DFT results

| crystal | symmetry | case | experimental value | functional | remark | result |
|---|---|---|---|---|---|---|
| TaBe12 | I4/mmm | - | - | DFT (PBEsol) | - | density of states within about 0.4 eV of the Fermi level 0.190 states/eV per atom |
| Al2YLaO6 | P4/mmm | P = 1.5 GPa | - | PBE0@PBE | - | calculated band gap 5.6 eV |
| Zn2CdO3 | Cm | - | - | DFT (PBEsol) | - | shortest distance from O to its first shell of neighbours 1.932 Å; longest distance from O to its first shell of neighbours 2.173 Å |
| B4N2AsP | P1 | - | - | DFT (PBEsol) | - | volume 10 Å³/atom |
| MoVCl6 | P-31m | under biaxial strain of +2% in the (10-10) plane | - | rVV10 | - | net moment 0.5 μB/atom |
| LiBiTi2O6 | P4/mmm | - | - | r2SCAN meta-GGA | - | volume 11 Å³/atom |
| PtTi3Si4 | Pm | - | - | DFT (PBEsol) | - | shortest distance from Ti to its first shell of neighbours 2.491 Å; longest distance from Ti to its first shell of neighbours 2.746 Å |
| cubic HfPbO3 | - | - | HfPbO3 (perovskite, Pbam): band gap 3.4 eV (optical measurement) | DFT (PBEsol) | - | calculated smallest direct gap 2.350 eV |
| alpha-cristobalite SiO2 | P4_12_12 | - | formation enthalpy -909.5 kJ/mol, or -3.142 eV/atom (α-cristobalite, 298 K) | DFT (PBEsol) | doubtful: it includes the strain energy of another functional's geometry | energy of formation -2.9 eV/atom |
| Cu2NiO3 | P42/mmc | +1.2% uniaxial strain along [110] | - | DFT-LDA | - | volume 10 Å³/atom |
| FeMnCs2S4 | Imm2 | under biaxial strain of -3% in the (001) plane | - | DFT (PBE) | not the ground state | longest distance from Fe to its first shell of neighbours 2.215 Å; strain normal to the (001) plane 0.752 % |
| L12 Zn3Ti | Pm-3m | - | - | DFT (PBE) | - | bulk modulus 99 GPa |